Calculated properties

crystal & symmetry & system & functional & remark & result & observed \\
\hline
BaCu2GeS4 & P3121 & I substituting for S (site 1 of 2), 1 in 36 & DFT (r2SCAN) & - & calculated largest Eg near the Fermi energy 1.003 eV; calculated energy gap between occupied and unoccupied states 0.000 eV & undoped BaCu2GeS4 (P3121): band gap = 2.49 eV (UV-vis diffuse reflectance) \\
Ga2Ag7Au2 (010) & C2/m & 4.0-Å-thick slab & PET-MAD-S 1.6 (machine-learned potential) & - & surface energy γ 1.05 J/m² & - \\
PbBiO2F & P21/m & neutral O vacancy (next to 1 Bi and 3 Pb), 30-atom cell & DFT (r2SCAN) & - & mean radial shift ⟨Δr⟩ of the defect's first neighbours (negative if inward) -0.055 angstrom; maximum change in position of a host atom 0.309 angstrom & - \\
Al2Ga2BP5 & Cm & - & DFT (PBEsol) & - & reciprocal of the direction-averaged inverse hole effective mass 0.277 mₑ; median optical transition energy 4.572 eV; ΔE_mix vs. Cm Ga2Al3P5 and Cm Ga2B3P5 55.91 meV per atom & - \\
SnZrHfSe6 & - & Pt_Zr defect in a sheet, 1 out of 4 & HISS & - & calculated largest Eg near the Fermi energy 1.275 eV; calculated energy gap between occupied and unoccupied states 1.275 eV & - \\
La3Cu3Al & P21/m & neutral Cu vacancy (9-fold site), 28-atom cell & DFT (r2SCAN) & - & maximum change in position of a host atom 0.392 angstrom & - \\
TiHfGe (001) & I4/mmm & 22.1-Å-thick slab & WC & - & work function φ 3.06 eV & - \\
Ru2ZrSi2 (100) & I4/mmm & 6.1-Å-thick slab & HISS & - & work function φ 4.76 eV & - \\
SnHfTe4 & P3m1 & I_Te defect (site 3 of 4), 1 out of 16 & PET-OMat-S (machine-learned potential) & doubtful: it includes the strain energy of another functional's geometry & substitution energy -0.15 eV & - \\
RbLiCrO4 & P63 & Zn substituting for Li, 1 in 6 & DFT (r2SCAN) & doubtful & substitution energy 2.11 eV & - \\
AgTiZr (001) & P4/nmm & 9.3-Å-thick slab & DFT (r2SCAN) & - & surface energy γ 1.41 J/m² & - \\
Rb4GaI5 & I4 & (100) surface, 16.9 Å film & WC & doubtful: it includes the strain energy of another functional's geometry & surface energy γ 0.13 J/m² & - \\
In8Al2As8BiSb & Pm & - & PET-MAD-S 1.6+D3(BJ) (machine-learned potential) & - & transverse wave speed cT in a polycrystalline solid 2.063 km s⁻¹; elastic Debye temperature θD 225.1 K & - \\
BaI4 & P-1 & - & SevenNet-l3i5 (machine-learned potential) & - & bulk modulus K 9 GPa & - \\
Y3Au7Ga4 & P-1 & - & hybrid DFT (HSE06) & - & density of states within about 0.4 eV of the Fermi energy 0.393 states/eV per atom & - \\
AlPt2Ti & - & (110) thin film, ~8 Å thick, outermost Al replaced by Sn & DFT (r2SCAN) & - & work function φ 4.36 eV & - \\